Calculated properties

* CsCr(CO3)2 (R-3): r²SCAN+U (remark: without LO-TO splitting) highest optical phonon frequency at Γ 1414 1/cm
* Ba2Ca2P2Se (I4/mmm): r²SCAN+rVV10 (remark: has imaginary modes; without LO-TO splitting) highest optical phonon frequency at Γ 394 1/cm
* Ba2SrWO6 (R-3): DFT (r2SCAN) (remark: without LO-TO splitting) highest optical phonon frequency at Γ 814 1/cm
* TeSe2O6 (R3): r²SCAN+rVV10 (remark: has imaginary modes; without LO-TO splitting) highest optical phonon frequency at Γ 803 1/cm
* pyrochlore Cd2Ru2O7: DFT (r2SCAN) (remark: without LO-TO splitting) highest optical phonon frequency at Γ 778 1/cm
* Ba2CaB6O12 (R-3c): DFT (r2SCAN) (remark: without LO-TO splitting) highest optical phonon frequency at Γ 1540 1/cm
* WTe2 (P-6m2): r²SCAN+rVV10 (remark: without LO-TO splitting) highest optical phonon frequency at Γ 248 1/cm
* C14H8Li2O4 (P2_1/c): r²SCAN+rVV10 (remark: without LO-TO splitting) highest optical phonon frequency at Γ 3205 1/cm
* VF5 (Pnma): r²SCAN+rVV10 (remark: without LO-TO splitting) highest optical phonon frequency at Γ 847 1/cm
* Sr2Cu(HSeO3)2(SeO3)2 (P-1): DFT (r2SCAN) (remark: without LO-TO splitting) highest optical phonon frequency at Γ 3390 1/cm
* SrCoRhO6 (P1): r²SCAN+U (remark: without LO-TO splitting) highest optical phonon frequency at Γ 684 1/cm
* Ag3PO4 (Pmn2_1): DFT (r2SCAN) (remark: without LO-TO splitting) highest optical phonon frequency at Γ 997 1/cm
* Pd3P2S8 (P-3m1): r²SCAN+rVV10 (remark: without LO-TO splitting) highest optical phonon frequency at Γ 717 1/cm [expt.: highest zone-centre phonon = 720 cm⁻¹ (Raman)]
* Ca3Mo2Si3O12 (Ia-3d): PBEsol+U (remark: without LO-TO splitting) highest optical phonon frequency at Γ 977 1/cm
* ordered Hf0.5Ti0.5O2 (P2_12_12): DFT (r2SCAN) (remark: without LO-TO splitting) highest optical phonon frequency at Γ 800 1/cm
* MgNb2O6 (P2_1/c): DFT (r2SCAN) (remark: without LO-TO splitting) highest optical phonon frequency at Γ 865 1/cm [expt.: MgNb2O6 (Pbcn): highest zone-centre phonon = 906.8 cm⁻¹ (powder, doped, Raman)]